Calculated properties

WC gives a two-dimensional structure of HfS$_2$ a theoretical band gap of 1.1 eV.
PBE predicts that MgGeSb$_2$ [Pna2$_1$, orthorhombic] has a theoretical E$_g$ (direct) of 0.393 eV.
PBE+U gives EuNi2Au4 [C2/c] an atomic volume of 18 Å³ per atom.
PBE0@PBE predicts that a two-dimensional structure of ZrS$_2$ (+1.5% uniaxial strain along a shortest lattice vector, other dimensions held) has a conduction band minimum below the vacuum level of 4.4 eV.
LDA predicts that WC-type NbN has a bulk modulus K of 354 GPa. In experiments on NbN (hexagonal epsilon-NbN, P63/mmc), the bulk modulus is 373.3 GPa (ceramic, 300 K, ultrasonic interferometry).
PBE0@PBE predicts that orthorhombic PbF$_2$ (+2.4% biaxial strain in the (001) plane) has a theoretical E$_g$ (direct) of 6.554 eV. In experiments on unstrained PbF2 (Fm-3m), the band gap is 5.84 eV (298 K, reflectance).
CHGNet 0.3.0 (machine-learned potential) gives GaAlN$_2$ [P3m1, trigonal] (+3% biaxial strain in the (0001) plane) an atomic volume of 12 Å³ per atom.
PET-OMat-S (machine-learned potential) predicts that Mo$_3$ZnN [Pm$\bar{3}$m, cubic] has a bulk modulus K of 238 GPa.
PBE+D3(BJ) gives WVS4 [#187] an a-axis lattice constant of 3.147 angstrom, a cell length c of 11.86 angstrom, a crystal density of 5.926 g cm⁻³, an average nearest-neighbour interatomic distance of 2.374 angstrom, a shortest S–X distance (X in the first shell) of 2.343 angstrom and a longest S bond length in the first coordination shell of 2.405 angstrom.
PBE+D3(BJ) gives WTiS2Se2 [P3m1] an atomic volume of 19 Å³ per atom.
HSE06@PBE gives In$_2$Ga$_4$P$_5$As [Cm, monoclinic] (-3.6% uniaxial strain along [100]) a theoretical band gap of 1.4 eV.
PBE predicts that RbKDy$_2$S$_4$ [C2/m, monoclinic] (-1% biaxial strain in the (001) plane) has an atomic volume of 27 Å³ per atom.